Formula  Symmetry  System  Method  Mean atomic volume [Å³/atom]  observed
rhombohedral RbCaCl$_{3}$  R$\bar{3}$c  -  r²SCAN+rVV10  30  -
triclinic Fe$_{2}$B$_{2}$O$_{5}$  P$\bar{1}$  -  r²SCAN+U  10  -
tetragonal Ag$_{3}$SbS$_{4}$  I$\bar{4}$2m  -  DFT-HSE06  25  -
Sr3MnTiO7  Cmcm  -  DFT-r2SCAN  12  -
tsumoite (BiTe)  -  -  optB86b-vdW  35  volume 33.94 Å³/atom (diffraction)
orthorhombic ScPdGa  Pnma  -  DFT-r2SCAN  17  -
HgCd2SeS2  Cmc21  -  r²SCAN+rVV10  26  -
NaCu2O2  Pnma  -  DFT-r2SCAN  12  -
tetragonal MgCdS$_{2}$  P$\bar{4}$m2  -  r²SCAN+rVV10  24  -
SnO2  I-42d  -  DFT-r2SCAN  22  SnO2 (P42/mnm): volume 11.97 Å³/atom (diffraction)
hexagonal Hf$_{2}$Zr$_{3}$In$_{3}$  P6$_{3}$/mcm  nonmagnetic calculation  DFT-r2SCAN  23  -
Ra2CuTeO6  I4/mmm, #139  -  r²SCANh  14  -